CrErSr3O6 in R-3c, rhombohedral
functional: r2SCAN
remark: 4f moments left out
largest atomic moment: 2.38 μB
magnetisation: 0.00 T
lead of parallel spins over the best other order: -8 meV per magnetic atom

HfO2: monoclinic HfO2 with 2 Al added, and 2 Hf and 1 O removed, structure 608c8e
functional: r2SCAN
energy from the start: -0.63 eV

PtZn in Pm-3m
functional: r2SCAN
volume: 14.1 Å³ per atom
experimental value: PtZn (P4/mmm): volume 14.40 Å³/atom (diffraction)

Si(001) surface with 1 B, 1 Cl and 4 H atoms added (configuration 146697)
functional: our DFT code (PBEsol)
energy from the start: -4.18 eV

PaCsF6 in Cmme, orthorhombic
functional: r2SCAN
volume: 19.8 Å³ per atom

GaP doped with zinc to a concentration of 1×10¹⁴ cm⁻³ at a strain of +0.6%
functional: effective-mass theory with HSE06 parameters and dopant level
remark: the next with an even envelope
splitting to the next level: 34.8 meV

IrBaSi in P4/nmm, tetragonal
functional: PBE
volume: 28.4 Å³ per atom

Cd2SO6H2 in C2/c, monoclinic
functional: r2SCAN
volume: 11.8 Å³ per atom

BaOHBr in Pnma, orthorhombic
functional: r²SCAN+rVV10
magnetic moment: 0.00 μB per atom

Al2H3F3 in P1, triclinic
functional: r2SCAN
volume: 9.9 Å³ per atom

ordered Cu3Ga0.5Al0.5(111) surface in Fm-3m, cubic
functional: RPBE
adsorption energy of H by RPBE: -0.08 eV
adsorption energy of CH3 by RPBE: 1.07 eV
adsorption energy of H less that of CH3 by RPBE: -1.16 eV

NiPdO4 in P2/c
functional: r²SCAN+rVV10
density: 6.01 g/cm³
cohesive energy: 4.14 eV/atom

copper–hafnium alloy (Hf content: 0.15%, grain size: 120 nm, boundary type: Σ5(310))
functional: VASP (PBEsol) with Borisov's relation
activation energy of the metal in the covered boundary: 1.46 eV
solute left in the grains: 0.056 at%
segregation energy: -1.53 eV
log10 of the lifetime in hours: 6.00

PtNb in Cmcm, orthorhombic
functional: PBE
volume: 16.9 Å³ per atom

AgBiSCl2 in Cmcm
functional: r2SCAN
electronic permittivity by r2SCAN: 6.58

Ni4YbCa in F-43m, cubic
functional: r²SCAN+rVV10
largest atomic moment: 0.27 μB
magnetisation: 0.14 T
size of the spin polarisation at Fermi level: 41 %
lead of parallel spins over the best other order: 4 meV per magnetic atom